Simulation summary

Compound & Symmetry & System & Functional & Remark & Result & experiment \\
\hline
tetragonal Au1 Ba1 Ge2 Li1 & I-4m2, No. 119 & - & SevenNet-0 (machine-learned potential) & without LO-TO splitting & ω_max(Γ) 291 cm^-1 & - \\
hexagonal Hf1 Ni7 & P-6m2, No. 187 & - & vdW-DF2 & - & net magnetization 0.09 μB/atom & - \\
trigonal Al1 Cu3 Ga1 Hf2 Ni1 & P3m1, No. 156 & pressure: 2.5 GPa & GGA-PBEsol & - & cell volume per atom 14.4 Å³ per atom & - \\
rhombohedral Cl6 Li1 Os1 & R-3, No. 148 & - & GW (G0W0@HSE06) & - & calculated bandgap energy 2.66 eV & - \\
hexagonal Al23 Ta4 & P6_3/mmc, No. 194 & using the V4Al23 cell parameters & r²SCAN & - & lowest Γ-point phonon frequency excluding acoustic modes (imaginary reported as negative) 63.96 cm^-1 & - \\
monoclinic Ir1 S4 Sn1 & P2/m, No. 10 & - & HSE06+D3(BJ) & - & cell volume per atom 18.0 Å³ per atom & - \\
Sr5Ga5Sn & P-6m2 & - & PET-MAD-S 1.6 (machine-learned potential) & without LO-TO splitting & ω_max(Γ) 197 cm^-1 & - \\
cubic C6 Fe1 Mn1 N6 Rb2 & Fm-3m, No. 225 & - & r²SCAN & - & formation energy from the elements -0.28 eV atom⁻¹ & - \\
CsGeTaS5 & P-1 & +1.2% biaxial strain in the (001) plane & GGA-PBEsol & - & cell volume per atom 26.3 Å³ per atom & - \\
GdInS2 & R-3m & - & MS-B86bl & - & net magnetization 1.75 μB/atom & - \\
tetragonal In5 Mg1 Zr4 & P4/mmm, No. 123 & - & r²SCAN & - & formation energy from the elements -0.37 eV atom⁻¹ & - \\
monoclinic Cd2 Pd2 Pt1 Se8 & C2/m, No. 12 & - & SG4 & - & N(E) within ~0.4 eV of EF 0.339 states/eV per atom & - \\
trigonal ordered GeS1.25Te0.75 & P3m1, No. 156 & - & MGGAC & - & N(E) within ~0.4 eV of EF 0.358 states/eV per atom & - \\
cubic Au1 Ni2 Sn1 & F-43m, No. 216 & - & GGA-PBEsol & - & N(E) within ~0.2 eV of EF 0.593 states/eV per atom; average Fermi velocity 6.037 10⁵ m/s & - \\
rock-salt HgSe & Fm-3m & started as rocksalt & DFT-LDA & - & cell volume per atom 22.3 Å³ per atom & HgSe (F-43m): volume = 27.98 Å³/atom (diffraction) \\
monoclinic Ag1 Cd1 Y1 & C2/m, No. 12 & - & GGA-PBEsol & - & N(E) within ~0.2 eV of EF 0.617 states/eV per atom & - \\
cubic ordered MoCoSi0.25Ge0.75 & P-43m, No. 215 & - & PET-OMat-S (machine-learned potential) & - & modulus of rigidity (Hill average) 61.37 GPa; Hill-averaged Young's modulus 164.8 GPa; C11 254.2 GPa; C12 134.6 GPa; C44 62.45 GPa; Poisson's ratio (Voigt–Reuss–Hill average) 0.343 & - \\
tetragonal Co4 Si1 & I4/m, No. 87 & spin-restricted & PBEsol+SOC & doubtful: it includes the strain energy of another functional's geometry & ΔE vs. the FM-initialized calculation -11.44 meV per Co atom & - \\
cubic Ba2 Ni1 O6 U1 & Fm-3m, No. 225 & - & DSH & - & calculated bandgap energy 4.17 eV & - \\
Ca3HgO & Pm-3m & on the lattice of Ca3ZnO & r2SCAN-L & - & N(E) within ~0.2 eV of EF 0.578 states/eV per atom & - \\
monoclinic Pb2 Sc6 Sn1 Zn6 & C2/m, No. 12 & - & SevenNet-l3i5 (machine-learned potential) & - & formation energy from the elements -0.42 eV atom⁻¹ & - \\
rhombohedral ordered Ge0.8125Si0.1875 & R3m, No. 160 & - & PET-MAD-S 1.6 (machine-learned potential) & - & cell volume per atom 22.4 Å³ per atom & - \\
ZrAs2O6F2 & P-3m1 & - & SevenNet-0+D3(BJ) (machine-learned potential) & - & cell volume per atom 15.7 Å³ per atom & - \\
orthorhombic Hf3 O9 Pb2 Sn1 & Cmmm, No. 65 & using the Pb2SnTi3O9 cell parameters & HSE & - & energy at which optical absorption first reaches 10 per micrometre 4.063 eV; spectral reflectance at 589 nm 18.77 %; n(589 nm) 2.529; absorption index k at 589 nm 0.000; n(193 nm) 2.597; absorption index k at 193 nm 1.508 & - \\
ScCu2Zn & Fm-3m & - & mBEEF & - & formation energy from the elements -0.29 eV atom⁻¹ & - \\
monoclinic Cr1 Te4 V2 & Cm, No. 8 & - & GGA-PBEsol & - & formation energy from the elements -0.26 eV atom⁻¹ & - \\
monoclinic Au1 Ni5 & C2/m, No. 12 & pressure: 16 GPa & r²SCAN & - & N(E) within ~0.2 eV of EF 1.237 states/eV per atom; spin polarization near the Fermi level -76.60 %; maximum local spin moment 0.743 μB & - \\
Hf3V4N7 & C2/m & on the lattice of Hf3Nb4N7 & r²SCAN & - & bulk modulus 140 GPa & - \\
CoPtNi2Si4 & Amm2 & Amm2 order with 60% unlike pairs & optB86b-vdW & doubtful: it includes the strain energy of another functional's geometry & formation energy from the elements -0.31 eV atom⁻¹ & - \\
tetragonal Ir3 Nb1 V2 & P4/mmm, No. 123 & - & HSE & - & calculated bandgap energy 0.00 eV & - \\
monoclinic Cd1 Pb1 Se2 & C2/m, No. 12 & - & r²SCAN & - & cell volume per atom 26.2 Å³ per atom & - \\
orthorhombic Al1 Fe5 Ti6 & Immm, No. 71 & - & optB86b-vdW & - & N(E) within ~0.4 eV of EF 0.864 states/eV per atom & - \\